DFT results

N12-SX predicts that a (100)-oriented slab of PtSiS (slab thickness of about 9 Å) has a valence band maximum below the vacuum level of 5.10 eV.
As measured, CdTe (F-43m) has an ionisation energy of 5.78 eV ((110) face). PBEsol predicts that the (110) surface of CdTe (space group Pnma) (7.9 Å film) has a valence band maximum below the vacuum level of 5.17 eV.
r²SCAN+SOC predicts that the (11-20) surface plane of HgBiAs (space group P3m1) (10.2 Å slab) has a valence band maximum below the vacuum level of 4.43 eV.
LDA gives the (001) surface of AuInTe2 (space group I-42m) (13.8 Å film) a valence band maximum below the vacuum level of 5.83 eV.
optB88-vdW gives the (001) surface of BaCdO2 (space group Pnma) (6.0 Å film) a valence band maximum below the vacuum level of 5.09 eV.
r²SCAN+rVV10 predicts that the (11-20) surface of Hf2PtNiSi2 (space group R3m) (8.3 Å film) has a valence band maximum below the vacuum level of 4.20 eV.
r²SCAN+rVV10 gives the (110) surface plane of NiMoO4 (space group Cmcm) (9.4 Å slab) (remark: doubtful) a valence band maximum below the vacuum level of 5.68 eV.
HSE03 predicts that the (11-20) surface plane of InGa2BAs4 (space group R3m) (9.8 Å slab) has a valence band maximum below the vacuum level of 4.98 eV.
PBEsol predicts that the (010) surface plane of CsSnF2Br (space group Cm) (10.7 Å slab) has a valence band maximum below the vacuum level of 5.64 eV.
r2SCAN predicts that the (100) surface plane of Sn2HgS3 (space group I4/mmm) (3.9 Å slab) has a valence band maximum below the vacuum level of 5.68 eV.
PBEsol predicts that the (100) surface plane of CaMnF6 (space group C2/m) (11.7 Å slab) has a valence band maximum below the vacuum level of 7.99 eV.
LDA predicts that an isolated sheet of SiS (space group Cmc21) (1-layer) has a valence band maximum below the vacuum level of 5.11 eV.